Calculated properties

HSE run on AgInTe2 (space group P-4m2) finished: ΔE_f = -0.41 eV atom⁻¹ [observed: AgInTe2 (I-42d): formation enthalpy = -115 kJ/mol (at 298 K, by electromotive force measurements)]
GGA-PBEsol run on Na₅SbS₄Br₂ (space group Amm2, orthorhombic) finished: V/N = 26.9 Å^3/atom
r²SCAN run on Na₃H(OH)₂ (space group Cm, monoclinic) finished: highest piezoelectric coupling k² for thickness-longitudinal vibration = 6.0 %, maximum longitudinal piezoelectric strain coefficient = 17.6 pC/N, maximum longitudinal piezoelectric constant e_33 = 0.56 C/m2, highest e31,f of a substrate-clamped film = 0.49 C/m2, piezoelectric voltage coefficient g_33 along the direction of its maximum = 171.5 mV m/N, maximum piezoelectric energy-harvesting FOM (e31,f)²/(ε_0ε_r) = 2.4 GPa
r²SCAN run on BAsO₄ (space group P2/c, monoclinic) finished: net spin moment = 0.00 μB/atom
DD-r²SCANH with spin-orbit coupling run on 2H-PbI2 (space group P-3m1) finished: DD-r2SCANH minimum direct gap minus fundamental gap = 0.00 eV
r²SCAN run on GaTeF (space group Pnnm) finished: high-frequency dielectric constant ε_∞ = 5.59
r²SCAN run on LaPdH₃ (space group Pm3̄m, cubic) finished: ΔE_f = -0.57 eV atom⁻¹
r²SCAN run on RbCu₃Br₂Cl₂ (space group C2, monoclinic) finished: theoretical density = 3.97 g cm⁻³, energy relative to the most stable decomposition products = 29 meV per atom, cohesive energy of the solid = 3.09 eV atom⁻¹
r²SCANh run on AgFeS2 (space group I-42d) finished: E_g (r2SCANh) = 1.63 eV, r²SCANh direct–fundamental gap difference = 0.29 eV [observed: AgFeS2 (I-42d): band gap = 0.88 eV (nanostructure, optical measurements on nanowire ensembles)]
HSE run on KNbSe₂ (space group P6₃/mmc, hexagonal) finished: V/N = 22.6 Å^3/atom [observed: volume = 22.34 Å³/atom (diffraction)]
r²SCAN run on Cs3GaS3 (space group C2/m), temperature: 300 finished: r2SCAN Boltzmann-transport lattice thermal conductivity κ_l along the best-conducting direction at 300 K = 0.68 W m⁻¹ K⁻¹, κ_lat along the lowest-conductivity axis (T = 300 K, BTE, r²SCAN) = 0.44 W m⁻¹ K⁻¹, ratio of κ_L in the most conductive direction to that in the least conductive at 300 K (Boltzmann transport, r²SCAN) = 1.54, isotopically pure average lattice thermal conductivity at 300 K (r2SCAN, BTE) = 0.57 W m⁻¹ K⁻¹, mean phonon Γ/ω (r2SCAN, 300 K) = 5.9 %, r2SCAN coherence fraction κ_C/(κ_P + κ_C) at 300 K = 19 %
r²SCAN+U run on NiCo₂TeO₆ (space group R3, rhombohedral) finished: theoretical density = 6.22 g cm⁻³, energy relative to the most stable decomposition products = 1 meV per atom
PBEsol, of the electrons alone, at long wavelengths run on LiCdInS₂ (space group P3m1, trigonal) finished: refraction index = 2.496, refractive index anisotropy (Δn) = 0.122
a calculation of effective masses (r²SCAN on HSE06+D3's structure, without spin-orbit coupling) run on ordered Sr₀.₅Ca₀.₅Se₀.₅S₁.₅ (space group C2, monoclinic) finished: hole effective mass in the lightest direction = 0.34 m0, largest principal effective mass of holes = 1.96 m0, vertical energy spacing from the valence band edge to the next band below = 1.33 eV, minimum CB to CB+1 separation ΔE_min around the CBM = 0.71 eV, smallest separation ΔE_min to the next band for near-edge hole states = 1.22 eV
GGA-PBEsol run on ordered MgCuGe₀.₅Si₀.₅ (space group P4mm, tetragonal) finished: intrinsic (phonon-limited) resistivity along the easy transport direction at 300 K = 6.60 micro-ohm cm, maximum-to-minimum directional resistivity ratio = 1.74, electron-phonon resistivity at 77 K in the Ziman approximation = 1.05 micro-ohm cm, phonon-limited temperature coefficient of resistivity α (300 K) = 0.375 % per K, Drude scattering time τ at 300 K = 17.2 fs, ħω_p (PBEsol) = 6.08 eV
r²SCAN run on MgThN₂ (space group R3̄m, rhombohedral) finished: theoretical density = 7.98 g cm⁻³, energy relative to the most stable decomposition products = 137 meV per atom, cohesive energy of the solid = 5.63 eV atom⁻¹